Simulation summary

Compound & Space group & Theory & Volume per atom [A^3/atom] & measured \\
\hline
Na1 Nb2 O7 Sr2 & I4/mmm & r2SCAN meta-GGA & 14 & - \\
palmierite-type Ba$_3$Nb$_2$O$_8$ & - & r2SCAN meta-GGA & 17 & volume 17.29 Å³/atom (diffraction) \\
P3 Pt7 Sr2 Zn1 & I-4m2 & r2SCAN meta-GGA & 17 & - \\
Ca1 Mg11 Se24 Zn12 & Pm & HSEsol & 24 & - \\
Mg3CdSe4 & P-43m & r2SCAN meta-GGA & 27 & - \\
Hf2 N1 Ti1 & Immm & r2SCAN+rVV10 & 16 & - \\
Mo7 Ru1 Se16 & P1 & r2SCAN+rVV10 & 21 & - \\
TiTaSe & P4/nmm & r2SCAN+rVV10 & 19 & - \\
TaTe7S16 & R-3m & HSE06+D3 & 23 & - \\
inverse spinel MgIn$_2$O$_4$ & Imma & r2SCAN meta-GGA & 13 & - \\
Cd1 Cu2 S2 Sn1 Te2 & C2 & r2SCAN+rVV10 & 25 & - \\
Ca1 F6 Ni1 & R-3 & r2SCAN meta-GGA & 13 & - \\
Cu1 Ho1 In1 & P-62m & r2SCAN meta-GGA & 20 & - \\
Bi4CdSe7 & P-3m1 & r2SCAN+rVV10 & 28 & - \\
NbAsO4 & Pnna & HSE06 hybrid DFT & 13 & - \\
Os1 Si1 V6 & Pm-3 & r2SCAN meta-GGA & 13 & - \\
Cs1 N2 Ta1 & I-42d & r2SCAN meta-GGA & 21 & - \\
CaSiO3 & C2/c & r2SCAN meta-GGA & 12 & CaSiO3 (P-1): volume 13.26 Å³/atom (diffraction) \\
Li1 Pd1 Te1 & F-43m & r2SCAN meta-GGA & 20 & - \\
CuIr2O6 & P321 & r2SCAN meta-GGA & 10 & - \\
As4 Ba4 Si1 & P-43n & r2SCAN+rVV10 & 33 & volume 32.73 Å³/atom (diffraction) \\
Ga3Ru(NO2)4(NO3)16 & C2 & r2SCAN+rVV10 & 12 & - \\
Al1 Ga1 Se1 Te2 & Cc & HSE06 hybrid DFT & 30 & - \\
Al2 Ba1 Si2 & P-3m1 & r2SCAN meta-GGA & 24 & Al2 Ba1 Si2 (Pnma): volume 23.16 Å³/atom (298 K, diffraction) \\
LiH$_5$C$_3$O$_4$ & P2$_1$/c & rev-vdW-DF2 & 9 & - \\
In2 Te1 & P-3m1 & r2SCAN+rVV10 & 34 & - \\
Rh3 Ti1 Zr2 & P4/mmm & r2SCAN meta-GGA & 17 & - \\
Cl2 Mg1 & Im-3m & r2SCAN+rVV10 & 29 & Cl2 Mg1 (P-3m1): volume 22.68 Å³/atom (diffraction) \\
Al2WO6 & Pbcn & r2SCAN meta-GGA & 9 & - \\
Cu4 Ge4 Sr3 & Immm & r2SCAN meta-GGA & 21 & - \\
Ba1 Cu2 Se3 & Cmcm & r2SCAN+rVV10 & 24 & - \\
VO$_2$(B) & C2/m & HSE06 hybrid DFT & 11 & volume 11.42 Å³/atom (diffraction) \\